Computed values

compound & space group & system & theory & atomic volume [Å3/atom] & experiment \\
\hline
AlB2-type scandium diboride & - & - & CHGNet 0.3.0 (machine-learned potential) & 10.1 & volume = 10.08 Å³/atom (diffraction) \\
orthorhombic Nb$_2$WMo$_3$ & Cmm2, orthorhombic & -3% biaxial strain parallel to (001) & PBE & 16.0 & - \\
orthorhombic MgSnV$_2$O$_8$ & Amm2, orthorhombic & - & PBE & 12.5 & - \\
HfSiC2 & P3m1 & - & r2SCAN & 13.1 & - \\
YInN2 & Cm & +2.4% biaxial strain in the (010) plane & PET-MAD-S 1.6+D3(BJ) (machine-learned potential) & 13.9 & - \\
orthorhombic HfZr$_3$O$_8$ & Pmm2, orthorhombic & - & PET-MAD-S 1.6+D3(BJ) (machine-learned potential) & 11.1 & - \\
SnSSe & R3m & +0.8% uniaxial strain along [1-100] & SevenNet-0 (machine-learned potential) & 26.4 & - \\
Ba2LaNbO6 & C2/m & - & r2SCAN & 16.2 & volume = 15.61 Å³/atom (300 K, diffraction) \\
NaCl-type yttrium bismuthide & - & - & r2SCAN & 31.6 & - \\
orthorhombic TaNbN$_2$ & Amm2, orthorhombic & ordered Amm2 structure with 58% unlike-atom pairs & PET-OMAD-S (machine-learned potential) & 10.7 & - \\
InGaN2 & P3m1 & P3m1 order with 50% unlike pairs & PBEsol & 13.4 & - \\
tetragonal Sn$_2$Si$_3$Ge$_5$ & I-4m2, tetragonal & - & PET-MAD-S 1.6 (machine-learned potential) & 24.1 & - \\
monoclinic Co$_2$Pt$_2$PdNi & C2/m, monoclinic & under 1.5 GPa & EAM (force field) & 12.8 & - \\
orthorhombic BaPbTi$_2$O$_6$ & Amm2, orthorhombic & under 6 GPa & PBEsol & 12.1 & - \\
Ta2Cr3CN4 & P3m1 & - & MACE-MPA-0 (machine-learned potential) & 9.6 & - \\
Zr3N & P6322 & - & SevenNet-0 (machine-learned potential) & 18.3 & - \\
BeF2 & Fm-3m & - & PBE & 7.9 & BeF2 (P6222): volume = 12.43 Å³/atom (diffraction) \\
cubic CdFeMn$_4$O$_8$ & F-43m, cubic & - & PBE+U & 12.0 & - \\
orthorhombic Sc$_3$GaAl$_2$N$_6$ & Amm2, orthorhombic & - & r2SCAN & 11.9 & - \\
rhombohedral Zn$_2$SSe & R3m, rhombohedral & under 3 GPa & SevenNet-l3i5+D3(BJ) (machine-learned potential) & 20.3 & - \\
orthorhombic As$_4$S$_4$TeSe & Imm2, orthorhombic & under uniaxial strain of -3% in the [100] direction & PET-MAD-S 1.6+D3(BJ) (machine-learned potential) & 27.2 & - \\
cubic Sn$_7$Si & P-43m, cubic & - & LDA & 32.2 & - \\
Sn2SeCTe5 & P3m1 & - & rVV10 & 29.4 & - \\
cubic perovskite SrCoO3 & Pm-3m & +0.5% biaxial strain in the (001) plane & PBEsol & 10.9 & unstrained SrCoO3 (Pm-3m): volume = 11.23 Å³/atom (diffraction) \\